DFT results

cubic copper (space group Fm3̄m), Ni at a substitutional site, 1 in every 27 substituted by DFT (PBEsol) → lattice constant a 3.555 Å, mean distance from the doped site to its 12 nearest neighbours 2.505 Å, change in volume per atom -0.271 %
rhombohedral ordered InSe₀.₅S₀.₅ (space group R3m), substitutional As impurity at the S site, 1 in every 7 substituted by PBE+D3(BJ) → lattice constant a 3.993 Å, lattice constant c 24.19 Å, mean distance from the doped site to its 3 nearest neighbours 2.624 Å, change in volume per atom 0.319 %
theta-aluminium oxide (space group C2/m) by DFT-LDA → lattice constant a 11.71 Å, lattice constant b 2.900 Å, lattice constant c 5.600 Å; vs experiment: a = 11.86, c = 5.63 Å (powder, X-ray diffraction, on the paper's own axes)
ScAl3C3 (space group P63/mmc), Sn substituting for Al (4-fold site), 1 in 18 by DFT (r2SCAN) → lattice constant a 3.360 Å, lattice constant c 16.84 Å, mean distance from the doped site to its 4 nearest neighbours 2.176 Å, change in volume per atom 1.540 %
cubic V₆GaSi (space group Pm3̄) by DFT (PBE) → lattice constant a 4.744 Å
InGa3As4 (space group Amm2), Sn substituting for Ga (site 1 of 2), 1 in 12 by DFT (r2SCAN) → lattice constant a 4.113 Å, lattice constant b 8.265 Å, lattice constant c 11.65 Å, mean distance from the doped site to its 4 nearest neighbours 2.652 Å, change in volume per atom 2.477 %
rhombohedral ordered AlP₀.₅As₀.₅ (space group R3m) by DFT-LDA → lattice constant a 3.910 Å, lattice constant c 19.16 Å
Li2Co3NbO8 (space group R-3m) by DFT (PBEsol) → lattice constant a 5.769 Å, lattice constant c 13.80 Å
MgCdTe2 (space group P-4m2), Ag substituting for Mg, 1 in 8 by DFT (PBEsol) → lattice constant a 4.572 Å, lattice constant c 6.432 Å, mean distance from the doped site to its 4 nearest neighbours 2.733 Å, change in volume per atom -0.644 %
Ba2HfZrO6 (space group Fm-3m), K substituting for Ba, 1 in 8 by DFT (PBE) → lattice constant a 8.432 Å, mean distance from the doped site to its 12 nearest neighbours 3.029 Å, change in volume per atom -0.173 %
tetragonal ordered Cd₀.₅Hg₀.₅Br₂ (space group P4̄m2), substitutional Te impurity at the Br site (next to 2 Hg), +0.75% biaxial strain in the (001) plane, 1/16 doping by PBE+D3(BJ) → lattice constant a 4.205 Å, lattice constant c 11.30 Å, mean distance from the doped site to its 2 nearest neighbours 2.706 Å, change in volume per atom 0.327 %
Cs4NCl (space group P-43m) by DFT (PBEsol) → lattice constant a 7.174 Å, density 2.613 g/cm³, mean distance to the nearest neighbour 2.880 Å, mean distance from Cl to its 4 nearest neighbours 3.446 Å